First-principles data

Crystal, Space group, Case, experimental value, Method, Remark, Volume per atom [Å^3/atom]
CuGa3P2Te2, P-4m2, -, -, r2SCAN, -, 23.6
hexagonal MgGa5, "P-62m, #189", -, -, AM05, -, 18.0
orthorhombic MgTiPd2, "Immm, #71", -, -, EAM (force field), -, 17.2
rhombohedral Ga3Al2N4Sb, "R3m, #160", -, -, PET-OMAD-S (machine-learned potential), -, 13.7
tetragonal Al5AsSb4, "I-4, #82", -, -, r2SCAN, -, 28.1
monoclinic Y3LuB4, "Cm, #8", -0.8% (001) biaxial strain, -, PBEsol, -, 17.2
tetragonal CsRbNa2S2, "P4mm, #99", -, -, PET-MAD-S 1.6 (machine-learned potential), -, 28.9
orthorhombic LuScTe2BrCl, "Pmm2, #25", -3% (001) biaxial strain, -, r2SCAN+rVV10, -, 29.7
monoclinic SiO2, "C2, #5", +1.5% axial strain in the [100] direction, unstrained SiO2 (P3121): volume = 12.58 Å³/atom (diffraction), non-SCC DFTB (tight binding), -, 16.3
tetragonal Rb2VF4, "I4/mmm, #139", -0.5% (001) biaxial strain, -, MACE-MPA-0+D3(BJ) (machine-learned potential), -, 17.7
tetragonal Hf2Sn, "I4/mcm, #140", -, -, PET-OMat-S (machine-learned potential), -, 22.4
orthorhombic ZrHfN2, "Pmmn, #59", -, -, PET-MAD-S 1.6 (machine-learned potential), -, 11.9
V3PdAu, Fmm2, -, -, r2SCAN, -, 14.4
trigonal Sc3GeS2, "P-3m1, #164", -, -, HSE06, -, 18.8
tetragonal MnZnCo2Se4, "P-42m, #111", -, -, MACE-MPA-0 (machine-learned potential), doubtful: it relaxed to a cell whose proportions differ from the given one's by over 8%, 20.8
cubic CdSn, "Pm-3m, #221", -, -, vdW-DF3-opt2, -, 25.0
cubic CaLa2Se4, "Fd-3m, #227", -, -, PET-MAD-S 1.6 (machine-learned potential), -, 34.2
rhombohedral Ba2OsBiO6, "R-3, #148", pressurized to 1.5 GPa, -, r2SCAN, not the ground state, 15.2
tetragonal La4Ru4Si3Ge, "I4mm, #107", pressurized to 1.5 GPa, -, r2SCAN, -, 21.3
monoclinic In2GaAlAs3P, "Cm, #8", -, -, vdW-DF, -, 27.4
trigonal Mo4S3Se3Te2, "P3m1, #156", -, -, r2SCAN+rVV10, -, 20.6
trigonal La3LuO6, "P3m1, #156", +3.6% axial strain in the [0001] direction, -, PBEsol, -, 15.4
Sc2AlN3, Immm, -, -, PBEsol0, -, 10.2
rhombohedral TlBiSe2, "R3m, #160", -, -, optB88-vdW, -, 31.2
tetragonal CaAgCuSi2, "I-4m2, #119", -, -, r2SCAN+SOC, -, 17.6
tetragonal SnCaF4, "P4/mmm, #123", -, -, r2SCAN, -, 14.9
orthorhombic AgTlSSe, "I212121, #24", -, -, BLYP, -, 31.1
tetragonal Ir2CuZn, "P4mm, #99", -1.5% axial strain in the [100] direction, -, r2SCAN+rVV10, -, 13.2
monoclinic Hg2ZnSeTe2, "Cm, #8", -, -, r2SCAN, -, 31.0
orthorhombic MgCuAl, "Imma, #74", -, -, PBEsol, -, 15.5
cubic CuSn2, "Fm-3m, #225", -, -, mBEEF, -, 21.9
tetragonal CaZr2Ni2, "I4/mmm, #139", -, -, r2SCAN+rVV10, -, 20.0